First-principles data

crystal  symmetry  case  theory  remark  result  measured
Zr$_{4}$HfC$_{4}$N(110) surface  I4/mmm  film thickness 7.0 Å  HSE06  doubtful: it includes the strain energy of another functional's geometry  E$_{surf}$ 1.73 J m-2  -
Al$_{7}$Ag  R-3m  neutral Al vacancy (V$_{\mathrm{Al}}$) (site 2 of 4), 32-site supercell  PBEsol  -  density of electronic states g(E) within roughly 0.4 eV on either side of the Fermi level 0.385 states/eV per atom  -
Fe$_{3}$LaGe$_{2}$  P6$_{3}$/mmc  neutral N interstitial (N$_{\mathrm{i}}$), 36-site supercell  HSE06  doubtful  net spin magnetization integrated over the cell 47.48 μ_B  -
NaO(11-20) surface  P6$_{3}$/mmc  film thickness 5.5 Å  r²SCAN  -  E$_{surf}$ 0.85 J m-2  -
KNO$_{2}$(001) surface  P2$_{1}$/c  film thickness 13.4 Å  HSE06  -  calculated band gap 4.48 eV  -
ordered Hg$_{0.5}$Zn$_{0.5}$Te(100) surface  Pmn2$_{1}$  film thickness 4.4 Å  PET-OMat-S (machine-learned potential)  -  E$_{surf}$ 0.12 J m-2  -
BiIn  P4/nmm  -  vdW-DF3-opt2  -  density of electronic states g(E) within roughly 0.4 eV on either side of the Fermi level 0.391 states/eV per atom  -
Cu3VSSe3  R3m  -  PBEsol+DMFT  -  largest long-lived d-shell local moment in the paramagnetic state 0.037 μ_B; largest instantaneous d-shell moment m$_{inst}$ 1.774 μ_B  -
hexagonal ZrO  P-62m  Lu atom occupying a Zr lattice site (Lu$_{\mathrm{Zr}}$) (6-fold site), substitution level 1/18  r2SCAN+SOC  -  density of electronic states g(E) within roughly 0.4 eV on either side of the Fermi level 0.128 states/eV per atom  -
MoSi$_{2}$O$_{6}$(001) surface  C2/c  film thickness 7.3 Å  vdW-DF-cx  doubtful: it includes the strain energy of another functional's geometry  E$_{surf}$ 2.30 J m-2  -
MgCaGe(100) surface  Pnma  film thickness 7.4 Å  MACE-MPA-0+D3(BJ) (machine-learned potential)  -  E$_{surf}$ 1.14 J m-2  -
YTaN2O  Pmc21  -  HSE06  -  calculated lowest direct band-gap energy E$_{dir}$ 3.802 eV; harmonic average of the effective mass of holes over crystal directions 0.863 mₑ  YTaN2O (alloy, Pnma): band gap = 2.1 eV (diffuse reflectance)
CuSbSe  P213  -  BEEF-vdW  -  density of electronic states g(E) within roughly 0.4 eV on either side of the Fermi level 0.467 states/eV per atom  -
Ga4NP2Sb  P3m1  (11-20) surface, 7.6 Å film  r²SCAN  -  ionization energy 5.10 eV  -
GaLa$_{4}$Sb(100) surface  C2/c  film thickness 4.1 Å  r2SCAN+SOC  -  work function 2.79 eV  -
Ru$_{2}$YGeSi(100) surface  I4mm  film thickness 8.3 Å  PBEsol  -  E$_{surf}$ 2.31 J m-2  -
OsLi$_{4}$H$_{6}$  R-3c  Co atom occupying an Os lattice site (Co$_{\mathrm{Os}}$), substitution level 1/4  DSH  -  calculated width of the largest electronic gap close to E$_{F}$ 2.717 eV; calculated highest occupied to lowest unoccupied eigenvalue gap 0.000 eV; net spin magnetization integrated over the cell 1 μ_B; largest on-site spin moment 1.107 μ_B  -
benitoite-type BaSi$_{4}$O$_{9}$  -  Li atom occupying a Si lattice site (Li$_{\mathrm{Si}}$) (6-fold site), substitution level 1/8  r2SCAN+rVV10  -  substitutional energy 10.81 eV  -
MoTiC(110) surface  I4$_{1}$md  film thickness 4.5 Å  r2SCAN+SOC  -  E$_{surf}$ 2.82 J m-2  -
Ti$_{4}$SiC$_{2}$Sb  P-6m2  neutral C vacancy (V$_{\mathrm{C}}$), 32-atom supercell, referenced to the pure elements  MS-B86bl  doubtful: it includes the strain energy of another functional's geometry  ΔE$_{f}$ 2.76 eV  -
LaBS3  P21/m  (100) surface, 20.1 Å film  HISS  -  CBM depth below vacuum 3.59 eV  -
PdNiZnIn  F-43m  (110) surface, 6.5 Å film  LDA  -  calculated band gap 0.00 eV  -
Cu2ZnGeS2Te2  Fmm2  -  PBEsol  -  calculated band gap 0.00 eV  -
Y2ScAs2  P4/mbm  neutral Y vacancy, 30-atom cell, from the pure elements  r2SCAN+SOC  doubtful: it includes the strain energy of another functional's geometry  ΔE$_{f}$ 2.19 eV  -